Formula  Space group  Case  Theory  Result  experiment
monoclinic LiAl₅Sb₄Te₂  No. 5  -  r2SCAN+rVV10  density 4.18 g/cm³  -
Ba4Sb2Te  I-42d  neutral Te vacancy, Te-rich  r2SCAN+rVV10  formation energy 4.66 eV  -
NaCa2CoN3  Cmcm  -  r2SCAN  bulk modulus 79 GPa  -
Zr3NbMoMnGe3  Immm  -  r2SCAN  magnetic moment 0.00 μB per atom  -
KAg3Bi3AuCr16O56  I4  -  r2SCAN  density 4.04 g/cm³; cohesive energy 4.52 eV/atom  -
BaBe13  P4/mbm  -  r2SCAN  density 2.66 g/cm³; energy above competing phases 146 meV/atom; cohesive energy 3.53 eV/atom; states at Fermi level 0.20 per eV per atom  -
HgCdTe2  R3m  start: HSE06  GW (G₀W₀@HSE06)  theoretical band gap 0.78 eV  -
tetragonal Li₃VO₄  No. 121  -  r2SCAN+rVV10  theoretical least direct gap 4.53 eV  Li3VO4 (Pmn21): optical gap 3.87 eV (single crystal, UV-visible transmission edge)
tetragonal BaLa₂ZnTe₅ (112)  No. 140  -  r2SCAN  ionization energy 5.26 eV  -
cubic KMoO₃  No. 221  -  r2SCAN+rVV10  bulk modulus 214 GPa  -
orthorhombic SnF₂  No. 60  -  HSE06  theoretical band gap 3.94 eV  -
triclinic Mn₂Sc₂SiO₁₂  No. 2  -  r2SCAN+rVV10  shear modulus 12 GPa; Young's modulus 28 GPa  -